compound & symmetry & system & theory & remark & result & experimental value \\
\hline
Ti3MoSi2 & Fmm2 & - & r2SCAN & - & lattice constant a 4.951 Å; lattice constant b 8.433 Å; lattice constant c 8.645 Å; density 5.442 g/cm³; mean distance to the nearest neighbour 2.552 Å; shortest distance from Ti to its first shell of neighbours 2.586 Å & - \\
trigonal Hg$_{6}$S$_{4}$SeTe & P3m1 & - & PBEsol & without LO-TO splitting & top optical phonon 271 cm-1 & - \\
K2Li2SnTe4 & C222 & - & rev-vdW-DF2 & - & volume 35 Å³/atom & - \\
orthorhombic Sn$_{2}$Cu$_{2}$Ni$_{3}$Co & Fmmm & P = 1.5 GPa & r2SCAN & without LO-TO splitting & top optical phonon 272 cm-1 & - \\
orthorhombic ordered FrK$_{3}$Te$_{1.5}$Se$_{0.5}$ & Fmm2 & - & PET-MAD-S 1.6 (machine-learned potential) & - & lowest optical phonon at the zone centre (negative if imaginary) 31.00 cm⁻¹ & - \\
tetragonal Al$_{2}$Rh$_{3}$Fe & P4/mmm & uniaxially strained by -1.5% along [100] & PBEsol & - & volume 13 Å³/atom & - \\
rhombohedral ordered Ba$_{0.5}$Sr$_{0.5}$SeO$_{3}$ & R-3 & ε = +1.5% along [1-100], all other strain components zero & HSE06 & - & calculated band gap 5.7 eV & - \\
LiAg2Al3O6 & C2/m & - & PBEsol & - & bulk modulus 153 GPa & - \\
orthorhombic MoNb$_{2}$ & Cmcm & - & vdW-DF3-opt2 & - & density of states within about 0.2 eV of the Fermi level 0.823 states/eV per atom & - \\
orthorhombic Mg$_{2}$PN$_{3}$ & Cmc2$_{1}$ & uniaxially strained by +0.5% along [001] & BLYP & - & calculated band gap 3.7 eV & unstrained Mg2PN3 (Cmc21): band gap = 5.0 eV (powder, diffuse reflectance) \\
tetragonal ZnFe$_{6}$Ge & P4/mmm & - & PBEsol+DMFT & - & largest lasting moment of a d shell in the paramagnet 1.864 μB; largest instantaneous moment of a d shell 2.356 μB & - \\
triclinic SbP$_{3}$O$_{4}$F$_{4}$ & P1 & - & LDA & doubtful: it includes the strain energy of another functional's geometry & energy of formation -2.0 eV/atom & - \\
monoclinic Al$_{4}$GaInP$_{2}$As$_{4}$ & Cm & biaxially strained by +3% in the (100) plane, cell otherwise fixed & PBEsol & - & lowest optical phonon at the zone centre (negative if imaginary) 68.16 cm⁻¹ & - \\
cubic antiperovskite Rb$_{3}$OBr & - & - & PBEsol & - & volume 32 Å³/atom & - \\
tetragonal SnCaP$_{2}$ & I-42d & - & LDA & - & energy of formation -0.5 eV/atom & - \\
Ti2Sn3S10 & P-3m1 & - & r2SCAN+D3(BJ) & - & calculated smallest direct gap 0.837 eV & - \\
CsSnF2Br & Cm & +0.75% uniaxial strain along [010] & PBEsol & - & calculated band gap 2.9 eV & - \\
orthorhombic ZrV$_{2}$N & Cmmm & - & r2SCAN & - & volume 13 Å³/atom & - \\
Sr6SSe3Te2 & C2/m & - & r2SCAN & - & mean electronic relative permittivity 4.872; long-wavelength refractive index (mean over directions) 2.207 & - \\
triclinic ordered In$_{0.5}$Al$_{0.25}$Ga$_{0.25}$Se & P1 & - & PBEsol & - & volume 26 Å³/atom & - \\
tetragonal HgBaAsH & P4/nmm & biaxially strained by -1.5% in the (001) plane, cell otherwise fixed & r2SCAN & - & density of states within about 0.2 eV of the Fermi level 0.079 states/eV per atom; energy relative to the unstrained cell 4.254 meV/atom; mean in-plane stress, positive in tension -1.874 GPa & - \\
tetragonal GaPtLaAg$_{2}$ & I4mm & - & PET-MAD-S 1.6 (machine-learned potential) & - & bulk modulus 94 GPa & - \\
rhombohedral SrBaAsI & R3m & - & DD-RSH-CAM & - & calculated smallest direct gap 2.586 eV & - \\
Ga2Al3P5 & I-4m2 & - & PBEsol & - & volume 20 Å³/atom & - \\